Computed values

compound  space group  system  expt.  theory  remark  calculated bandgap [eV]
alpha-germanium selenide  Pnma  2D sheet, 2 monolayers  GeSe (Pnma): band gap 1.26 eV (nanostructure, 4 layers, diffuse reflectance)  LDA  -  0.98
GeSi3 (11-20)  P3m1  3.8 Å film with H-terminated surfaces  -  PBE0@PBE  -  4.38
antifluorite lithium sulfide  -  -  -  HSE06@PBE  -  4.32
Mg3ZnSiGeO8  P3m1  -  -  HSE06@PBE  -  5.29
Hf4Zr4SiCN6  P2/m  -  -  r²SCAN  -  0.00
MgGeN2  P3m1  (11-20) surface, 4.9 Å film  MgGeN2 (Pna21): band gap 4.28 eV (film, optical transmittance)  GGA-PBE  -  0.80
MoSi2C3 (0 1 0)  Imm2  14.4-Å-thick slab  -  GGA-PBE  -  0.00
gallium phosphate (GaPO4)  I-4  (1 0 0) surface, 9.9-Å-thick slab  bulk GaPO4 (P3121): band gap 7.1 eV  PBE0@PBE  -  5.95
Sn2STe (0 1 0)  Cm  8.5-Å-thick slab  -  HSE06  -  1.12
TaWMo (0 1 0)  Fmm2  9.2-Å-thick slab  -  GGA-PBEsol  -  0.00
SnGeO4 (1 0 0)  Cmmm  12.9-Å-thick slab  -  PBE+D3(BJ)  -  0.72
half-Heusler CePdBi (1 1 0)  -  4.9-Å-thick slab  -  GGA-PBE  -  0.20
MoAsF  R3m  2D sheet, 1-layer-thick film  -  HSE03  -  1.73
orthorhombic zinc monoantimonide (0 1 0)  -  11.7-Å-thick slab  bulk ZnSb (orthorhombic, Pbca): band gap 0.5 eV (indirect)  HSE06@PBE  doubtful  0.80
SnSiO4  I41md  -  -  PBE0@PBE  -  5.02
RhAl  -  (110) film, about 8 Å thick, with Ti for the outermost Al  -  GGA-PBE  -  0.00